compound  space group  system  functional  remark  result  experiment
the reaction CHC* → CH* + C* on Si-terminated NiSi2(111)  -  -  rev-vdW-DF2  not checked against measurements  reaction energy relative to isolated adsorbed species, without coadsorbate interactions 1.32 eV  -
formation of 2 CH* from C2H2* on Rh(111) at a precoverage of 6.0 CO nm⁻²  -  slab area 1.01 × 10⁻¹⁴ cm² per cell  RPBE//rev-vdW-DF2  the clean surface's value is doubtful  transition-state energy relative to that on the clean surface, both referenced to the gas phase 0.14 eV  -
Pb2Li7  P-3m1, #164  cell and coordinates from the r²SCAN meta-GGA  r2SCAN + Boltzmann transport with a constant relaxation time  this method missed its lab check on Hall coefficients for a constant mean free path; so anisotropic that a polycrystal's value can lie far from the mean  ordinary R_H at 295 K (H ∥ a, low-field limit, negative if electron-like) 8.14 ×10⁻¹⁰ m³/C; ordinary Hall coefficient R_0 in the low-field limit (T = 295 K, H ∥ c, negative for electrons) 9.60 ×10⁻¹⁰ m³/C; direction-averaged initial slope dρ_H/dB of the ordinary Hall resistivity at 295 K (negative if electron-like) 8.63 ×10⁻¹⁰ m³/C  -
amorphous SiO2 surface at a coverage of 4.1 OH per nm²  -  O atom (in C7H9O2Si; bonded to H and Si; accepting an H bond from O) of the adsorbed product of the step O-SiPh(OMe)2* + H2O → O-SiPh(OH)(OMe)* + MeOH (earlier: SiPh(OMe)3 binds at O-H and loses OMe as MeOH), adsorbate coverage of 0.69 per nm²  PBEsol ΔSCF on r2SCAN+rVV10 geometries  its lab check passed, but had no case like this; one small patch, and a learned potential made the glass; the surface is metastable, as it has a lower form; the product may have lower forms  O 1s binding energy (referenced to the vacuum level of the adsorbate-free surface, calibrated to one measured line) 539.05 eV; E_B(O 1s) − E_B(substrate O 1s) 0.89 eV  -
a (101) superlattice of rutile TiO2 and GeO2  -  1 and 1 cation planes in turn, stress-free, space group P21/c, the ideal rutile cell's axes  PBEsol  the same calculation in r2SCAN+rVV10 missed its lab check; undoped rutile TiO2 comes out much too soft  a-axis soft-mode frequency 30 1/cm; soft-mode frequency along the b axis 29 1/cm; soft-mode wavenumber along c 30 1/cm; a-axis soft-mode contribution normalized to the a-axis ionic dielectric constant 0.97; soft-mode fraction of the ionic dielectric constant along b 0.96; fractional soft-mode contribution to ε_ion along c 0.63  -
In-Zn-O in the amorphous phase (In:Zn at. ratio 1:3)  -  O atom (bonded to 2 In and 2 Zn; 3.58 Å from the defect) at an O vacancy (charge 0; the missing O was bonded to 1 In and 3 Zn; nearest metals Zn at 1.7 Å, In at 1.9 Å, Zn at 1.9 Å, Zn at 2.2 Å and Zn at 3.0 Å)  LAK on r2SCAN geometries  such values missed their lab check; a learned potential made the glass; it may ionize in a larger cell; the sign means little, as η is near 1  C_Q (e²qQ/h) of ¹⁷O -3.50 MHz  -
near-interface oxygen vacancy in a-SiO2/a-InGaZnO4, structural model 2  -  1.8 Å into the amorphous SiO2 from interface 1, total charge 0, reaction: Si-Si + NH3 → Si-NH2 + H-Si  r2SCAN + harmonic transition-state theory  one path at one site in one model; may include a change elsewhere in the stack; more than one step, with one saddle converged; only H's modes are counted, with one too many at the saddle; no tunnelling; not checked against measurements  forward H/D kinetic isotope effect at 125 °C 1.1; forward H/D kinetic isotope effect at 400 °C 1.0; H/D KIE for the reverse step at 125 °C 0.5; H/D KIE for the reverse step at 400 °C 0.7  -
gas-phase reaction GaMe3(NCMe) → GaMe3 + MeCN  -  NCMe: acetonitrile  PBE0-D3(BJ)  -  Ga-N bond distance to the departing ligand in the reactant complex 2.228 Å; total Wiberg-Mayer bond index to the leaving ligand 0.36; relaxed force constant of the bond that breaks 37 N/m; Σq_Bader over the atoms of the leaving ligand, reactant state 0.04 e; bond snapping energy (electronic, unrelaxed fragments) 56 kJ/mol  -
AlNaSi  P4/nmm, #129  -  r2SCAN  -  a-axis lattice constant 4.112 Å; lattice constant c 7.316 Å  a = 4.125, c = 7.368 Å (tetragonal anti-PbFCl type, single crystal, single-crystal X-ray diffraction)
beta-Si3N4  P63/m  Ge on Si's site, net spin 1 μB at charge -1 and 0 μB at charge -2  HSE06  one charge is never the lowest (negative U); it has rearranged away from the named sites  E(2-/1-) - E_VBM 3.83 eV; E_CBM - E(2-/1-) 1.94 eV  -
wurtzite Ga0.75Sc0.25N with Gd on 4.17% of the cation sites  -  stress-free, one quasi-random Ga34Sc12Gd2N48 cell, single domain  HSE06  not checked against measurements  e33 1.60 C/m²; e31 -0.50 C/m²; e15 -0.27 C/m²; piezoelectric stress constant e31,f of a clamped thin film -1.26 C/m²  -
gaseous MoO  -  name: molybdenum monoxide  ωB97M-V//ωB97X-D3(BJ)  -  ground-state spin multiplicity (2S + 1) 5  -
a-InGaZnO4 (cooling rate 3 K/ps)  -  Zn atom (bonded to 4 O; to 5 O without the defect; 2.45 Å from the defect) at interstitial H (charge -1; as H on metal; nearest metals In at 1.7 Å, Zn at 2.5 Å, Ga at 2.7 Å, Ga at 2.7 Å and Ga at 3.6 Å)  HSE06 on r2SCAN geometries  such values missed their lab check; a learned potential made the glass; usually not the lowest form at this charge; includes a lasting rearrangement of the glass  C_Q(⁶⁷Zn) 30.1 MHz  -
clean (110) facet of Mo  -  reaction Mo(MeCp)(CO)2(NO) → O* + C8H7MoNO2* (Mo(MeCp)(CO)2(NO) = dicarbonyl(methylcyclopentadienyl)(nitrosyl)molybdenum) at a full inhibitor layer of acetylacetone (enol) (bound by Hacac → C5H7O2* + ½ H2; 3.3 per nm²), 1.54 nm² surface unit cell, gas-phase pressure of 10 Pa  transition-state theory on optB88-vdW//r2SCAN+rVV10  not checked against measurements; a higher saddle may lie on the way; the inhibitors move aside, over an unknown barrier; with estimated vibrations  activation energy of the reaction from the adsorbed state, from the local Arrhenius slope at 250 °C 2.33 eV; log k (base 10, k in s⁻¹) for the surface reaction from the adsorbed state at 250 °C -12.8; log10 of the reactive sticking coefficient at 250 °C -24.4  -
a-InGaZnO (In:Ga:Zn = 2:1:2)  -  Zn atom (bonded to 4 O; 3.98 Å from the defect) at an O vacancy holding two H (charge +2; as one H on metal and a hydroxyl; the missing O was bonded to 3 In and 1 Ga; nearest metals Ga at 1.8 Å, In at 2.3 Å, In at 2.5 Å, In at 2.5 Å and Ga at 3.6 Å)  LAK on r2SCAN geometries  such values missed their lab check; a learned potential made the glass  C_Q(⁶⁷Zn) 23.1 MHz  -
amorphous hydrogenated carbon (a-C:H) containing 36 at.% hydrogen (C96H54 model)  -  reaction C=C + HF → C(F)-CH of one molecule with one C=C bond, at one 1.32 Å bond picked as typical, with the attacked C bonded to 3 C, and the double bond's other C to 3 C at angles of 116° and 126° to the bond  r2SCAN on r2SCAN+rVV10 geometries  the same calculation in r2SCAN+rVV10 missed its lab check on reaction energies; the glass is a bond-switching model  ΔE_rxn (vs. free molecule + empty glass, negative = favourable) 0.65 eV  -
sublimation 1/2 In2(C2H6NO)2(Me)4(s) → InC4H12NO(g) (C2H6NO has SMILES CN(C)[O-])  -  hypothetical molecular crystal, P21/c, primitive cell containing 2 f.u., structure prototype: the Ga analog  r2SCAN+rVV10//rev-vdW-DF2  the same calculation in rev-vdW-DF2 missed its lab check on differences between like compounds; the real compound may be bridged, and far less volatile  static energy of sublimation ΔE_sub, phonons and molecular vibrations excluded 138.3 kJ/mol; ΔH_sub(298 K) 131.8 kJ/mol  -
CHC(C)C adsorbed on Ru(10-15)  -  -  rev-vdW-DF2  -  nearest surface Ru distance from adsorbate C 1.98 Å; d_max(C-C) within the adsorbate 1.51 Å; C–H bond length in the adsorbate 1.10 Å  -
gaseous Al2(C12H27O4Si)2(Me)4 (C12H27O4Si has SMILES CC(C)(C)O[Si]([O-])(OC(C)(C)C)OC(C)(C)C)  -  from the crystal with space group Pnn2, 2 formula units per primitive cell  rev-vdW-DF2  -  dipole moment 1.81 D; average aluminum–oxygen bond length 1.888 Å; average aluminum–carbon bond length 1.969 Å  -
gas-phase reaction between IrCl(CO)3 and SiCl2 yielding the insertion product Ir(SiCl3)(CO)3  -  -  PW6B95-D3(BJ)//ωB97X-D3(BJ)  the same calculation in ωB97M-V missed its lab check on transition metals' reaction enthalpies  enthalpy change from reactants to products at 298 K -211.2 kJ/mol  -
Si-O bond breaking by aqueous H3PO4 etchant in a Si(OH)3-OB(OH)2 cluster model of BSG (borosilicate glass)  -  3 extra explicit H2O, [etchant] = 1 M, associative pathway  ωB97M-V/C-PCM//B3LYP-D4  this method missed its lab check  ΔG‡ at 25 °C (maximum rise in G from the reactants or any prior minimum) 56.3 kJ/mol; lg(k/s⁻¹) per bond from Eyring theory at 25 °C and c(etchant) = 1 mol/L 2.9  -
monoclinic Hf0.5Zr0.5O2, space group P21/c  -  epitaxially strained to the (011) plane of the polar phase at +2% biaxial strain, in its own lowest-energy orientation, single Hf16Zr16O64 SQS  LDA  not checked against measurements  shortest pseudocubic lattice parameter 4.876 Å; intermediate pseudocubic lattice parameter 4.977 Å; longest cell edge in the pseudocubic setting 5.302 Å  -
free-standing 2H-WSe2 ML with Fe at one W site and an H atom adsorbed beside it  -  -  HSE06  the same atoms are lower as another defect; the spin is unsure; such sites, shapes and spins missed their lab check  M_tot (spin only, q = 0) 3 μB  -
monoclinic HfO2  P21/c  N on O's site next to interstitial Li, in its lowest form at each charge  HSE06  not checked against measurements  relaxation volume in charge state 0 4.1 Å3; strain derivative of the formation energy in charge state 0 under tensile biaxial strain in the (001) plane -75 meV/%; strain coefficient of the formation energy for uniaxial stress along [100], tension positive, charge state q = 0 -53 meV/%  -